Calculated properties

[DFT (r2SCAN)] YAl2Si2 (P-3m1): volume = 20 Å³/atom; vs experiment: volume = 20.06 Å³/atom (diffraction)
[DFT (r2SCAN)] Ni (Fm-3m): volume = 11 Å³/atom; vs experiment: volume = 10.94 Å³/atom (diffraction)
[DFT-PBEsol] ordered Al0.75Ga0.25P (Cm), +2.4% uniaxial strain parallel to [010]: volume = 21 Å³/atom
[PBE+D3(BJ)] MoSSe (P-6m2): volume = 18 Å³/atom
[DFT-PBE] AuCuSnBi (P3m1): volume = 23 Å³/atom
[DFT (r2SCAN)] ordered Ga0.75Al0.25P (Cm), ε_biax = +2% in the (010) plane: volume = 21 Å³/atom
[DFT (r2SCAN)] LaIrP (I41md): volume = 21 Å³/atom
[SevenNet-l3i5+D3(BJ) (machine-learned potential)] ordered Hf1.5Ti1.5N2O3 (Cm), ε_biax = -1.2% in the (001) plane: volume = 13 Å³/atom
[DFT (LDA)] TiSi2C3 (I-4m2), ε_biax = -2% in the (001) plane: volume = 11 Å³/atom
[GFN1-xTB (tight binding)] ordered Si0.5Ge0.5 (Imm2): volume = 23 Å³/atom
[PET-MAD-S 1.6 (machine-learned potential)] BeF2 (Fm-3m): volume = 8 Å³/atom; vs experiment: BeF2 (P6222): volume = 12.43 Å³/atom (diffraction)
[PBE+SOC] In2O (Pn-3m): volume = 23 Å³/atom
[DFT (LDA)] Si (Pm-3m), ε_biax = +1% in the (111) plane: volume = 16 Å³/atom; vs experiment: unstrained Si (Fd-3m): volume = 20.02 Å³/atom (diffraction)
[PET-OMat-S (machine-learned potential)] Fe2Co2PtNi7 (Pmm2), ε_biax = +4.5% in the (001) plane: volume = 12 Å³/atom
[MACE-MPA-0 (machine-learned potential)] Ca2NdIn (Fm-3m): volume = 31 Å³/atom
[SevenNet-l3i5 (machine-learned potential)] NaAg2NbS4 (I-42m): volume = 26 Å³/atom
[PET-OMat-S (machine-learned potential)] ZnCdHfGeO6 (R3), +2.25% biaxial strain in the (0001) plane: volume = 12 Å³/atom
[MACE-MPA-0 (machine-learned potential)] MgGeSi2O6 (R3) (remark: doubtful: it relaxed to a cell whose proportions differ from the given one's by over 8%): volume = 12 Å³/atom
[SevenNet-l3i5 (machine-learned potential)] KMo2AgC2 (P-6m2), -0.75% uniaxial strain along [0001]: volume = 16 Å³/atom
[DFT-PBEsol] SnSi2Ge3 (P3m1), -0.5% uniaxial strain parallel to [1-100]: volume = 24 Å³/atom
[DFT-PBE] ordered Ta1.5Nb0.5S5 (P4mm): volume = 34 Å³/atom
[DFT-PBE] Sn2GeSe3 (P-3m1): volume = 26 Å³/atom
[optB88-vdW] IrCu2Al (R3m): volume = 13 Å³/atom
[DFT-PBE] ε-Ag3Sn (Pmmn), -0.8% uniaxial strain along [001]: volume = 19 Å³/atom; vs experiment: unstrained Ag3Sn (Pmmn): volume = 18.49 Å³/atom (diffraction)